Computed values

ordered BaS0.5Te0.5 (Pmmn) | PET-OMAD-S (machine-learned potential) | V/N 36.8 Å³ per atom
Rb2GeClI2Br (Immm) | PET-MAD-S 1.6 (machine-learned potential) | V/N 37.8 Å³ per atom
CoNi3Al3 (Imm2) | EAM (force field) (remark: doubtful: it relaxed to a cell whose proportions differ from the given one's by over 8%) | V/N 13.4 Å³ per atom
Cd3HgSe3S (Amm2) | r²SCAN | V/N 28.2 Å³ per atom
TaNO (I41md) | SevenNet-l3i5 (machine-learned potential) | V/N 13.3 Å³ per atom [observed: TaNO (P21/c): volume = 10.76 Å³/atom (diffraction)]
CrFe2Ni5 (I4/mmm) | MEAM (force field) | V/N 11.3 Å³ per atom
NbPt2S3Te3 (Cm) | rev-vdW-DF2 | V/N 23.5 Å³ per atom
TaNb3Ru2 (Amm2) | HSE | V/N 16.3 Å³ per atom
AlYO3 (C2/m) | SevenNet-0 (machine-learned potential) | V/N 12.9 Å³ per atom [observed: AlYO3 (P63/mmc): volume = 12.34 Å³/atom (diffraction)]
CaAu2Al (Cmcm) | r²SCAN | V/N 20.8 Å³ per atom
ZrTiTa12W2 (Fm-3) | GGA-PBEsol | V/N 17.9 Å³ per atom
Ta2MoCo (P4/mmm) | MACE-MPA-0 (machine-learned potential) | V/N 15.5 Å³ per atom
Nb4RhPt3 (P4/mmm) | PET-OMAD-S (machine-learned potential) | V/N 15.7 Å³ per atom
6H-lead diiodide (P3m1) | MACE-MPA-0+D3(BJ) (machine-learned potential) | V/N 42.5 Å³ per atom [observed: volume = 41.84 Å³/atom (diffraction)]
RbK2H2F (I4/mmm) | HSE | V/N 22.8 Å³ per atom
W6Co3NiAl6 (P-6) | GGA-PBEsol | V/N 14.2 Å³ per atom
MoCo5 (P-62m) | GGA-PBEsol | V/N 10.9 Å³ per atom
ordered GaTe0.5S0.5 (P2/m) | HSE06+D3 | V/N 26.6 Å³ per atom
DyAlO3 (Pnma) | SevenNet-0 (machine-learned potential) | V/N 10.4 Å³ per atom
Cu2HgSnSe3Te (Cm) | r²SCAN | V/N 26.1 Å³ per atom
MgZn2Cd2HgTe6 (Cm) | r²SCAN | V/N 32.7 Å³ per atom
Pu4BiSb3 (Pm-3m) | GGA-PBEsol | V/N 29.7 Å³ per atom
Ag2Au3In (C2) | GGA-PBEsol | V/N 17.5 Å³ per atom
Mn4Ir2Co4NiPdGa4 (I-42m) | GGA-PBEsol | V/N 12.3 Å³ per atom
SnPb5SeS5 (Pm) | PET-OMat-S (machine-learned potential) | V/N 27.4 Å³ per atom
RhIr3 (Fmmm) | HSE | V/N 13.8 Å³ per atom
Sr2CuS3 (Immm) | GGA-PBEsol | V/N 22.8 Å³ per atom
Rh7Ge (Pmm2) | MACE-MPA-0 (machine-learned potential) | V/N 14.1 Å³ per atom
Ti2Pd2AlSb (I-42d) | GGA-PBEsol | V/N 18.3 Å³ per atom
ScTi2NbC4 (Imma) | GGA-PBEsol | V/N 10.7 Å³ per atom
Ta2WMo2 (Fmm2) | r2SCAN+SOC | V/N 16.5 Å³ per atom
Au7In2Ga2 (C2/m) | GGA-PBEsol | V/N 19.4 Å³ per atom